Calculations on BaFe2TiO6 (R3) with PET-OMat-S (machine-learned potential) yield a shear modulus (Hill average) of 55.51 GPa, a Young's modulus (Hill average) of 146.6 GPa, an elastic constant C11 of 254.9 GPa, an elastic constant C12 of 100.8 GPa, an elastic constant C13 of 74.42 GPa and an elastic constant C33 of 223.0 GPa.

With GFN1-xTB (tight binding), we obtain for Al6P5As (R3) a shear modulus (Hill average) of 36.14 GPa, a Young's modulus (Hill average) of 92.35 GPa, an elastic constant C11 of 121.9 GPa, an elastic constant C12 of 49.67 GPa, an elastic constant C13 of 35.12 GPa and an elastic constant C33 of 140.1 GPa.

With GGA-PBE, we obtain for w-BN (P63mc) a shear modulus (Hill average) of 383.1 GPa, a Young's modulus (Hill average) of 856.5 GPa, an elastic constant C11 of 926.7 GPa, an elastic constant C12 of 129.3 GPa and an elastic constant C13 of 58.47 GPa. In experiments on BN (cubic, F-43m), the shear modulus is 409 GPa (isotropic average). In experiments on BN (α, P63/mmc), the Young's modulus is 84.83 GPa (ceramic, 298 K, hot-pressed, parallel to pressing direction).

Calculations on HfCrN2 (P-6) with PET-OMat-S (machine-learned potential) (remark: not the ground state) yield a shear modulus (Hill average) of 104.8 GPa, a Young's modulus (Hill average) of 272.5 GPa, an elastic constant C11 of 372.1 GPa, an elastic constant C12 of 204.7 GPa, an elastic constant C13 of 116.3 GPa and an elastic constant C33 of 427.8 GPa.

Calculations on wurtzite InP (P63mc) with GFN1-xTB (tight binding) yield a shear modulus (Hill average) of 25.35 GPa, a Young's modulus (Hill average) of 67.60 GPa, an elastic constant C11 of 102.9 GPa, an elastic constant C12 of 52.44 GPa, an elastic constant C13 of 43.13 GPa and an elastic constant C33 of 126.5 GPa. In experiments on InP (F-43m), the shear modulus is 34.3 GPa (isotropic average of measured elastic constants) and the Young's modulus is 95 GPa (polycrystal).

With SevenNet-0 (machine-learned potential), we obtain for Ni4In7Sb (R3m) a shear modulus (Hill average) of 19.85 GPa, a Young's modulus (Hill average) of 54.83 GPa, an elastic constant C11 of 102.2 GPa, an elastic constant C12 of 63.40 GPa, an elastic constant C13 of 64.94 GPa and an elastic constant C33 of 100.2 GPa.

With PET-OMat-S (machine-learned potential), we obtain for HfSiO4 (F-43m) a shear modulus (Hill average) of 21.70 GPa, a Young's modulus (Hill average) of 61.00 GPa, an elastic constant C11 of 127.0 GPa, an elastic constant C12 of 98.02 GPa and an elastic constant C44 of 28.43 GPa. Measurements on HfSiO4 (I41/amd) find a Young's modulus of 297 GPa (powder, nanoindentation).

With optB88-vdW, we obtain for CuAu-ordered Ga2AsSb (P-4m2) a shear modulus (Hill average) of 31.75 GPa, a Young's modulus (Hill average) of 78.93 GPa, an elastic constant C11 of 97.11 GPa, an elastic constant C12 of 19.13 GPa, an elastic constant C13 of 36.54 GPa and an elastic constant C33 of 81.75 GPa.